Computed values

At the r²SCAN level, lithium indium telluride (LiInTe2) (space group I4/mcm) (remark: without LO-TO splitting) shows a maximum zone-center phonon frequency (no LO-TO splitting) of 195 cm⁻¹. According to GGA-PBEsol, TaInS2 (space group P-6m2) (+1.5% axial strain in the [1-100] direction) has an a of 3.308 Å, a c lattice constant of 8.693 Å, a density of 7.322 g/cm^3, an average nearest-neighbour interatomic distance of 2.537 Å, a shortest bond length from In to its first coordination sphere of 2.793 Å and a longest In bond length in the first coordination shell of 2.793 Å. At the GW (G₀W₀@LDA) level, YAlN2 (space group P4/mmm) shows a computed band-gap energy of 0.71 eV. At the MEAM (force field) level, MnCoNi6 (space group P4/mmm) (-1% axial strain in the [001] direction) shows a V/N of 11.1 Å3/atom. At the MACE-MPA-0 (machine-learned potential) level, TiZn2 (space group Fd-3m) shows a V/N of 15.1 Å3/atom. Measurements on TiZn2 (P63/mmc) find a volume of 15.19 Å³/atom (diffraction). At the PBE+D3(BJ) level, a nanosheet of lead iodide (PbI2) (biaxial strain ε∥ = -1%) shows an E_strain of 0.800 meV per atom and an average in-plane stress (tensile positive) of -0.220 N/m. According to PET-OMAD-S (machine-learned potential), ThCr2Si2-type LaPd2As2 (biaxial ε∥ = +2%, (001) plane) (remark: without LO-TO splitting) has a maximum zone-center phonon frequency (no LO-TO splitting) of 233 cm⁻¹. At the GGA-PBE level, La4Si3O12 (space group R-3) shows a density of 6.547 g/cm^3, an average nearest-neighbour interatomic distance of 1.923 Å, an a of 5.307 Å, a c lattice constant of 25.95 Å and an avg. NN distance at the Si site (6 neighbors) of 1.850 Å. In the lab, La4Si3O12 (hexagonal, P63/m) shows a density of 5.3 g/cm³. According to LAK, Mn3Fe3GaSi (space group R3m) (+1.5% axial strain in the [0001] direction) has an electronic DOS in a window of about ±0.2 eV centered on the Fermi energy of 0.567 states/eV per atom, a spin polarization ratio near the Fermi energy of -26.10 % and a highest spin moment of any atom of 3.190 μB. According to GGA-PBE, Na2TaNbO6 (space group P4/mmm) (+2.25% shear, axes [001] and [100]) (remark: doubtful) has an electron effective mass of 0.40 m_e. At the r²SCAN level, PdCoGe4 (space group R-3m) (at a pressure of 10 GPa) shows an electronic DOS in a window of about ±0.2 eV centered on the Fermi energy of 0.269 states/eV per atom. At the GGA-PBEsol level, Ba2ZrSnO6 (space group Fm-3m) shows a V/N of 14.3 Å3/atom. At the PET-MAD-S 1.6 (machine-learned potential) level, Li4AgBr5 (space group I4/mmm) (at a pressure of 1 GPa) shows a V/N of 21.0 Å3/atom. According to GGA-PBE, KBaAu2Al2 (space group Cm) has a formation energy per atom of -0.35 eV/atom. According to r²SCAN, forsterite (magnesium orthosilicate) (space group Pnma) has an electron effective mass of 0.42 m_e. At the GGA-PBEsol level, Pb3HfTi2O9 (space group Cmmm) (at a pressure of 2 GPa) shows a V/N of 12.6 Å3/atom.